Calculated properties

Calculations on Zr6GaP2 (P-62m) with DFT (r2SCAN) yield a density of 6.471 g/cm³, a mean distance to the nearest neighbour of 2.764 Å, a lattice constant a of 7.262 Å, a lattice constant c of 3.815 Å and a mean distance from the Ga site to its 9 nearest neighbours of 2.784 Å.

With DFT (r2SCAN), we obtain for MAX-phase V₂GaC a bulk modulus of 188 GPa.

With DFT (r2SCAN), we obtain for Ti₆NbAl₅ (P2/m) a density of states within about 0.4 eV of the Fermi level of 0.770 states/eV per atom.

With DFT (r2SCAN), we obtain for Fe2Al (P-3m1) a density of states within about 0.2 eV of the Fermi level of 0.365 states/eV per atom, a mean Fermi velocity of 6.001 10⁵ m/s, a spin polarisation near the Fermi level of -13.16 %, a shear modulus (Hill average) of 83.73 GPa, a Young's modulus (Hill average) of 212.8 GPa and an elastic constant C11 of 302.8 GPa.

With MACE-MPA-0+D3(BJ) (machine-learned potential), we obtain for SnGa₄S₇ (Pc) a volume of 23 Å³/atom. Experiment gives SnGa4S7 (Pc) a volume of 22.91 Å³/atom (293 K, diffraction).

With PET-MAD-S 1.6+D3(BJ) (machine-learned potential), we obtain for ordered Mg₀.₅Cd₀.₅Se₀.₇₅Te₀.₂₅ (C2) a volume of 29 Å³/atom.

With r²SCAN+rVV10, we obtain for TiMoReSe₆ (Cm) (-1.2% (010) biaxial strain) a longest distance from Re to its first shell of neighbours of 2.516 Å and a strain normal to the (010) plane of 0.437 %.

Calculations on MgCd₂Te₃ (Imm2) with DFT-PBEsol yield an elastic Debye temperature of 164.8 K.

Calculations on Pd₃Se₄ (Fd3̄m) with BEEF-vdW yield a formation energy of -0.2 eV/atom.

With PET-MAD-S 1.6 (machine-learned potential), we obtain for Pd₂Pt₆Zr (Imm2) (remark: without LO-TO splitting) a highest zone-center phonon frequency of 199 cm-1.

With DFT (r2SCAN), we obtain for Fe₅RhNi₂ (I4/mmm) (lattice fixed to that of Fe₅RhPt₂) a net magnetic moment of 2.1 μB/atom.

Calculations on Ti₄PtNiAl₆ (Imm2) with r²SCAN+rVV10 yield a density of states within about 0.4 eV of the Fermi level of 0.654 states/eV per atom.